wurtzite SiGe / PBE / calculated minimum direct energy gap 0.357 eV
Ir<sub>2</sub>Pt<sub>3</sub>PdSi<sub>3</sub> (space group Amm2, no. 38), keeping the Co<sub>2</sub>Pt<sub>3</sub>PdSi<sub>3</sub> lattice / PBEsol / avg. NN distance r<sub>NN</sub> 2.395 Å / average of the 11 shortest interatomic distances from the Ir site 2.697 Å
Cs<sub>2</sub>InPBr<sub>6</sub> (space group P4/mmm, no. 123) / PBEsol / mean atomic volume 32.8 Å³/atom
1T-HfSe2 (space group P-3m1), +3% biaxial strain in the (0001) plane / PBE+rVV10L / strain energy 17.90 meV/atom / mean in-plane stress σ<sub>∥</sub> (positive = tensile) 3.585 GPa
In<sub>2</sub>SbCl (space group Pmn2<sub>1</sub>, no. 31) / PBEsol / longest In–neighbour distance in the first coordination sphere 3.206 Å
SnO<sub>2</sub> (space group P4<sub>2</sub>/nmc, no. 137) / HSE06 / calculated minimum direct energy gap 2.221 eV; vs experiment: SnO2 (P42/mnm): band gap = 3.5 eV (n-type electrode)
cinnabar HgTe, biaxially strained by +0.5% in the (0001) plane / GW (G₀W₀@PBE) / calculated minimum direct energy gap 1.303 eV; vs experiment: unstrained HgTe (F-43m): band gap = 0.0 eV (300 K)
tetragonal GeO<sub>2</sub>, under biaxial strain of +2% in the (100) plane, other dimensions fixed / GW (G₀W₀@PBE) / calculated band gap 2.26 eV; vs experiment: unstrained GeO2 (rutile, P42/mnm): band gap = 4.6 eV (single crystal, spectroscopic ellipsometry)